- TaNbMoS₆ (Cm): SCAN (remark: doubtful: it includes the strain energy of another functional's geometry) E_form -1.1 eV atom⁻¹
- CoPt₆Pd₅ (Cmmm): PET-OMat-S (machine-learned potential) (remark: without LO-TO splitting) highest phonon wavenumber at q = 0 (without LO–TO splitting) 206 1/cm
- RhAl₂Cu₂ (P4/m), (001) biaxial strain, ε = -1.5%: mBEEF (remark: doubtful: it relaxed to a cell whose proportions differ from the given one's by over 8%) density of states N(E) averaged over approximately EF ± 0.2 eV 0.345 states/eV per atom, E(ε) − E(0) 6.397 meV/atom, ⟨σ∥⟩ (tension positive) -2.374 GPa
- ZrTeHI (R3m): LDA CBM effective mass 0.51 m_e
- NaBaCdBi (P4/nmm): PET-OMat-S (machine-learned potential) softest optical mode frequency at q = 0 (negative if unstable) 15.07 1/cm
- HfCoPdIn (P4̄3m): PBEsol average volume per atom 16 Å³ per atom
- MgSn2Cl6 (C2/m): HSE06 (remark: doubtful: it includes the strain energy of another functional's geometry) E_form -1.3 eV atom⁻¹
- ordered NbMo₀.₅W₀.₅Se₄ (Pm): LDA density of states N(E) averaged over approximately EF ± 0.4 eV 0.410 states/eV per atom
- delta-hafnium mononitride: revTPSS average volume per atom 11 Å³ per atom; vs experiment: volume 11.53 Å³/atom (diffraction)
- Ga₃B₃As₄Bi₂ (P3m1): SevenNet-l3i5 (machine-learned potential) E_form 0.2 eV atom⁻¹
- ordered Cd₂PdGa₀.₅Al₀.₅ (P6̄m2): r2SCAN lattice parameter a 4.401 Å, unit-cell parameter c 8.812 Å, density 8.530 g/cm^3, average nearest-neighbor distance 2.713 Å, minimum first-shell distance around Pd 2.541 Å, maximum distance from Pd to its first-shell neighbors 2.963 Å
- Ni₃AgCu₂ (P3m1): PBEsol+SOC magnetization M 0.2 μB per atom